We ran MVS on Ga3AlNAs3 (R3m, rhombohedral) and found that its DOS near EF (about ±0.2 eV) is 0.043 states/eV per atom.

When Hf2V2CN3 (Cmmm, orthorhombic) is calculated with MVS, the DOS near EF (about ±0.2 eV) is 0.467 states/eV per atom.

We ran r2SCAN on Mn4VPtC2 (manganese vanadium platinum carbide) (Immm, orthorhombic) and found that its DOS near EF (about ±0.2 eV) is 0.973 states/eV per atom.

When the Sc-Au-Hg compound Sc3Au2Hg (P4/mmm, tetragonal) is calculated with vdW-DF-cx, the DOS near EF (about ±0.2 eV) is 0.791 states/eV per atom.

We ran r2SCAN on the Dy-Ag-Cu compound DyAgCu4 (F-43m, cubic) (on the lattice of UAgCu4) and found that its DOS near EF (about ±0.2 eV) is 1.416 states/eV per atom, its spin polarization near the Fermi level is -58.80 % and its largest local spin magnetic moment μ_spin is 4.749 μ_B.

When WRu3CoSi5 (tungsten ruthenium cobalt silicide) (P4mm, tetragonal) (+2.4% biaxial strain in the (001) plane, other dimensions held) is calculated with HSE06, the DOS near EF (about ±0.2 eV) is 0.400 states/eV per atom, the strain energy is 26.66 meV/atom and the ⟨σ∥⟩ (tension positive) is 13.41 GPa.

We ran PBEsol on the Ta-Mn-Pd compound TaMnPd6 (P4/mmm, tetragonal) and found that its DOS near EF (about ±0.2 eV) is 0.324 states/eV per atom, its spin polarization near the Fermi level is 28.81 %, its isotropic shear modulus μ (Hill approximation) is 92.58 GPa, its VRH-averaged elastic modulus E is 241.1 GPa, its elastic stiffness coefficient c11 is 288.1 GPa and its elastic stiffness coefficient c12 is 168.2 GPa.

We ran LDA on the Ni-Ag-Cu compound NiAgCu2 (P2/m, monoclinic) (+1% biaxial strain in the (100) plane) and found that its DOS near EF (about ±0.2 eV) is 0.501 states/eV per atom, its average Fermi velocity is 5.210 10⁵ m/s, its strain energy is 2.445 meV/atom and its ⟨σ∥⟩ (tension positive) is 3.253 GPa.

We ran PBEsol on A15 Cr3Pt (+0.75% biaxial strain in the (111) plane) and found that its DOS near EF (about ±0.2 eV) is 1.430 states/eV per atom, its strain energy is 1.175 meV/atom and its ⟨σ∥⟩ (tension positive) is 2.150 GPa.

When 2H Cu3Al martensite is calculated with PBEsol, the DOS near EF (about ±0.2 eV) is 0.316 states/eV per atom.

We ran r2SCAN on the Ti-Mo compound Ti3Mo5 (P4/mmm, tetragonal) (+1.2% biaxial strain in the (110) plane) and found that its DOS near EF (about ±0.2 eV) is 1.054 states/eV per atom, its strain energy is 3.340 meV/atom and its ⟨σ∥⟩ (tension positive) is 2.621 GPa.

When Al5NAs2Bi2 (R3m, rhombohedral) (on the lattice of Al5NAs2Sb2) is calculated with rev-vdW-DF2, the DOS near EF (about ±0.2 eV) is 0.194 states/eV per atom.

When the Hf-Mo-Ni-Ga compound HfMoNiGa5 (Pmm2, orthorhombic) is calculated with mBEEF, the DOS near EF (about ±0.2 eV) is 0.502 states/eV per atom.

We ran HSE06 on MnCo2Ge (manganese cobalt germanide) (Fm-3m, cubic) (+1.6% biaxial strain in the (001) plane, other dimensions held) and found that its DOS near EF (about ±0.2 eV) is 0.516 states/eV per atom, its spin polarization near the Fermi level is -38.59 % and its largest local spin magnetic moment μ_spin is 3.691 μ_B. Experimentally, unstrained MnCo2Ge (Fm-3m) has an ordered moment of 3.61 μB (for Mn, spin moment, neutron scattering).

We ran LDA on Co2B (cobalt boride) (I4/mcm, tetragonal) and found that its DOS near EF (about ±0.2 eV) is 1.076 states/eV per atom, its spin polarization near the Fermi level is -46.94 %, its largest local spin magnetic moment μ_spin is 0.791 μ_B, its magnetocrystalline anisotropy energy E_MCA (positive favors an easy axis) is -0.010 meV/atom, its magnetocrystalline anisotropy constant K (K > 0 for an easy axis) is -0.192 MJ/m³ and its orbital moment m_orb of the most strongly magnetic element is 0.027 μ_B. When it is measured, the ordered moment is 0.8 μB (tetragonal CuAl2-type, for Co).

We ran optB88-vdW on the Co-Cu compound CoCu (Pm-3m, cubic) and found that its DOS near EF (about ±0.2 eV) is 0.968 states/eV per atom, its average Fermi velocity is 3.017 10⁵ m/s, its spin polarization near the Fermi level is -70.61 % and its largest local spin magnetic moment μ_spin is 1.407 μ_B.

We ran SCAN+rVV10 on ScTiGeN (P-3m1, trigonal) and found that its DOS near EF (about ±0.2 eV) is 0.489 states/eV per atom.

We ran r2SCAN on Sr2PdPtAu2Al4 (Amm2, orthorhombic) and found that its DOS near EF (about ±0.2 eV) is 0.490 states/eV per atom.

We ran WC on TiMoN (titanium molybdenum nitride) (I41md, tetragonal) and found that its DOS near EF (about ±0.2 eV) is 0.737 states/eV per atom.

When VFeCoGa (F-43m) is calculated with MS1, the DOS near EF (about ±0.2 eV) is 0.494 states/eV per atom, the average Fermi velocity is 2.108 10⁵ m/s, the spin polarization near the Fermi level is 99.30 % and the largest local spin magnetic moment μ_spin is 0.812 μ_B.

When the Ir-Sn-Pb compound Ir2SnPb7 (Cm, monoclinic) (+1.5% biaxial strain in the (001) plane, other dimensions held) is calculated with r2SCAN, the DOS near EF (about ±0.2 eV) is 0.427 states/eV per atom and the ⟨σ∥⟩ (tension positive) is 2.182 GPa.

When Sr3PtAl2InGe2 (Amm2, orthorhombic) (on the lattice of Sr3PtAl2InSn2) is calculated with PBEsol, the DOS near EF (about ±0.2 eV) is 0.440 states/eV per atom.

We ran r2SCAN+rVV10 on Ru3Te4 (ruthenium telluride) (R-3m, rhombohedral) (on the lattice of Pt3Te4) and found that its DOS near EF (about ±0.2 eV) is 0.809 states/eV per atom.

We ran BLYP on the Au-Sn compound Au2Sn (Fm-3m, cubic) and found that its DOS near EF (about ±0.2 eV) is 0.417 states/eV per atom, its average Fermi velocity is 10.13 10⁵ m/s, its elastic stiffness coefficient c11 is 58.13 GPa, its elastic stiffness coefficient c12 is 61.16 GPa and its elastic stiffness coefficient c44 is -5.07 GPa.

We ran r2SCAN-L on Zr4AlSiC2 (P-6m2, hexagonal) and found that its DOS near EF (about ±0.2 eV) is 0.402 states/eV per atom.

When Ni3AgIn5 (I-4m2) (on the lattice of Au3AgIn5) is calculated with r2SCAN, the DOS near EF (about ±0.2 eV) is 0.593 states/eV per atom.

When the Ti-V-Ir compound TiVIr6 (P-6m2, hexagonal) (at 20 GPa) is calculated with r2SCAN, the DOS near EF (about ±0.2 eV) is 0.484 states/eV per atom.

We ran AM05 on Cr3N2 (chromium nitride) (R-3c, rhombohedral) and found that its DOS near EF (about ±0.2 eV) is 0.967 states/eV per atom.

When the V-Co-Ga compound V2CoGa (Immm, orthorhombic) is calculated with LAK, the DOS near EF (about ±0.2 eV) is 0.885 states/eV per atom and the average Fermi velocity is 2.598 10⁵ m/s.

When VMoMnGe (vanadium molybdenum manganese germanide) (F-43m, cubic) is calculated with SOGGA (remark: not the ground state), the DOS near EF (about ±0.2 eV) is 0.884 states/eV per atom, the average Fermi velocity is 2.745 10⁵ m/s, the spin polarization near the Fermi level is 0.51 %, the isotropic shear modulus μ (Hill approximation) is 69.12 GPa, the VRH-averaged elastic modulus E is 186.7 GPa and the elastic stiffness coefficient c11 is 266.4 GPa.

We ran PBEsol on the Sc-Co-Pb compound Sc5Co4Pb (P4/mmm, tetragonal) and found that its DOS near EF (about ±0.2 eV) is 0.518 states/eV per atom, its spin polarization near the Fermi level is 7.00 %, its largest local spin magnetic moment μ_spin is 0.361 μ_B, its magnetocrystalline anisotropy energy E_MCA (positive favors an easy axis) is 0.003 meV/atom, its magnetocrystalline anisotropy constant K (K > 0 for an easy axis) is 0.032 MJ/m³ and its orbital moment m_orb of the most strongly magnetic element is 0.011 μ_B.

We ran PBEsol on the Ni-Ag-In-Bi compound Ni2Ag2In5Bi (P3m1, trigonal) (-1.5% biaxial strain in the (0001) plane) and found that its DOS near EF (about ±0.2 eV) is 0.468 states/eV per atom and its ⟨σ∥⟩ (tension positive) is -1.749 GPa.